compound  symmetry  case  method  remark  result  experiment
tetragonal zirconium oxysulfide  P4/nmm  -2% [110] uniaxial strain  DFT (PBEsol)  without LO-TO splitting  top zone-centre optical mode 599 cm^-1  -
cadmium gallium oxide Cd4Ga2O7  P63/mmc  -  DFT (PBEsol)  -  mean atomic volume 13.6 Å^3/atom  -
LaYSc2O6  P4/mmm  -  TPSS  doubtful: it includes the strain energy of another functional's geometry  E_form -3.29 eV atom⁻¹  -
ordered LiTa0.5Nb0.5O3  R3  biaxial ε_∥ = +1%, (0001) plane  SevenNet-l3i5+D3(BJ) (machine-learned potential)  -  elastic strain energy 1.378 meV/atom; avg. in-plane stress (+ = tension) 2.052 GPa  -
GeBi2Te4  -  sheet, -0.5% biaxial strain in its plane  DFT (PBEsol)  -  wavenumber of the lowest-lying optical phonon at the Brillouin zone centre (negative if imaginary) 31.84 cm^-1  -
magnesium lead oxide MgPbO2  -  atomically thin sheet  DFT (PBE)  doubtful  ionization potential 4.66 eV  -
inverse trirutile Cr2TeO6  -  -  PBE+U  -  E_form -2.02 eV atom⁻¹  -
GaScN2  R-3m  -  DFT-LDA  -  calculated VBM–CBM gap 1.36 eV  -
BaZnOS  Cmcm  -  MACE-MPA-0 (machine-learned potential)  -  mean atomic volume 20.2 Å^3/atom  volume = 19.47 Å³/atom (240 K, diffraction)
indium scandium aluminum nitride InScAlN3  P3m1  -  DFT (PBE)  -  effective mass of electrons 0.25 m0  -
HfMo3N4  P-3m1  +4.5% shear strain between [1-100] and [0001]  DFT (PBEsol)  -  DOS near E_F (about ±0.2 eV) 0.366 states/eV per atom; elastic strain energy 17.48 meV/atom; shearing stress (τ) 12.19 GPa  -
yttrium niobate  P-4m2  under an applied pressure of 6 GPa  DFT (PBEsol)  -  a-axis lattice constant 3.528 Å; unit-cell edge length c 5.267 Å; ρ_calc 6.226 g/cm³; average nearest-neighbor distance 2.085 Å; shortest O–neighbor distance in the first coordination shell 2.013 Å; maximum first-shell bond length around oxygen 2.530 Å  YNbO4 (β-fergusonite, C2/c) at ambient pressure: density = 5.57 g/cm³ (calculated from cell)
niobium molybdenum telluride NbMo3Te8  P-6m2  -  rev-vdW-DF2  -  E_form -0.30 eV atom⁻¹  -
silver orthophosphate  C2/c  biaxial ε_∥ = -2%, (010) plane  PET-OMat-S (machine-learned potential)  -  elastic strain energy 2.689 meV/atom; avg. in-plane stress (+ = tension) -1.506 GPa  -
TiNi2AuZn2 intermetallic  P4mm  biaxial ε_∥ = -0.8%, (100) plane  PET-OMAD-S (machine-learned potential)  -  mean atomic volume 13.2 Å^3/atom  -
CO2  P6422  -  DFT (PBEsol)  -  E_form -0.73 eV atom⁻¹  -
indium gallium aluminum nitride InGa3Al2N6  Cm  -  PET-OMAD-S+D3(BJ) (machine-learned potential)  -  E_form -0.83 eV atom⁻¹  -
RhSe2  P-3m1  -  PET-OMAD-S (machine-learned potential)  doubtful: it includes the strain energy of another functional's geometry  E_form -0.39 eV atom⁻¹  -
yttrium indium nitride YInN2  R-3m  -  WC  -  hole conductivity effective mass (directional harmonic mean) 0.427 m0  -
strontium tin titanium oxide Sr2SnTiO6  I4/m  -  DFT (PBEsol)  -  ρ_calc 5.805 g/cm³; average nearest-neighbor distance 2.092 Å; a-axis lattice constant 5.585 Å  -
rubidium vanadium oxide RbV4O8  Cm  -  PBE+U  -  a-axis lattice constant 14.15 Å; unit cell dimension b 3.091 Å; unit-cell edge length c 10.00 Å; conventional unit cell angle β 134.5 °  -
Fe3Co2Pt intermetallic  Cmmm  -  DFT (r2SCAN)  -  DOS near E_F (about ±0.2 eV) 0.675 states/eV per atom; near-E_F spin polarization -59.05 %; maximum spin magnetic moment on a single atom 3.129 Bohr magnetons  -
indium gallium arsenide In4Ga3As7  R3m  -  MACE-MPA-0 (machine-learned potential)  -  mean atomic volume 27.2 Å^3/atom  -
scandium titanium aluminum oxide Sc2TiAlO6  P4/mmm  -  DFT (r2SCAN)  -  DOS near E_F (about ±0.2 eV) 0.447 states/eV per atom  -